Calculated properties

AlFeGa [I4mm] | r2SCAN | cell volume per atom 12.5 Å3/atom
RbLiCrO4 [P63] | AM05 | cell volume per atom 17.0 Å3/atom; vs observed: volume = 16.92 Å³/atom (diffraction)
Al5GaP6 [P31m] | PBEsol | cell volume per atom 20.4 Å3/atom
Al3Ge2La2LuNi [Amm2], +2% [010] uniaxial strain | PBEsol | cell volume per atom 20.4 Å3/atom
CO2 [Pnma] | MACE-MPA-0+D3(BJ) (machine-learned potential) (remark: doubtful: it relaxed to a cell whose proportions differ from the given one's by over 8%) | cell volume per atom 18.0 Å3/atom; vs observed: CO2 (Pa-3): volume = 14.82 Å³/atom (150 K, diffraction)
Cd2Pb [Fm-3m] | LDA | cell volume per atom 27.3 Å3/atom
HgMn5S4Se2 [P3m1] | HSE06 | cell volume per atom 24.5 Å3/atom
LiAgCrO4 [I-4] | LDA | cell volume per atom 13.6 Å3/atom
ordered Cs0.5Rb1.5PdH4 [P-4], pressurized to 4 GPa | LDA | cell volume per atom 16.7 Å3/atom
As2CoZr2 [P63/mmc] | PBEsol | cell volume per atom 16.9 Å3/atom
ordered Zr2.5Ti0.5GaC [Amm2] | r2SCAN | cell volume per atom 17.3 Å3/atom
beta-InSe, pressurized to 1 GPa | LDA | cell volume per atom 27.9 Å3/atom
Mn3Pt [Pm-3m] | r2SCAN (remark: not the ground state; doubtful) | cell volume per atom 15.2 Å3/atom
S3W [P-421m] | PBEsol | cell volume per atom 25.0 Å3/atom
AlInO2Te [Cm] | rVV10 | cell volume per atom 19.5 Å3/atom
F6Mg2Sn [P-62m], +1% [0001] uniaxial strain | LDA | cell volume per atom 12.9 Å3/atom
PdV7 [I4/mmm] | PET-OMAD-S (machine-learned potential) | cell volume per atom 13.1 Å3/atom
In2Se6Ta3 [R32] | PBEsol | cell volume per atom 22.9 Å3/atom
Na2S3U [C2/m] | mBEEF (remark: doubtful: the cell isn't fully relaxed) | cell volume per atom 22.9 Å3/atom
SrYAgSe3 [Cmcm], +1% biaxial strain in the (100) plane | PBEsol | cell volume per atom 25.0 Å3/atom
CaMg5Se6 [C2/m] | PET-OMat-S (machine-learned potential) | cell volume per atom 21.8 Å3/atom
S8SnTaW2 [P3m1], +3% [11-20] uniaxial strain | rev-vdW-DF2 | cell volume per atom 19.6 Å3/atom
Ti6IrS2 [P-62m] | PBEsol | cell volume per atom 14.7 Å3/atom
Ge3SeTe2 [Pmmn] | PBEsol | cell volume per atom 24.4 Å3/atom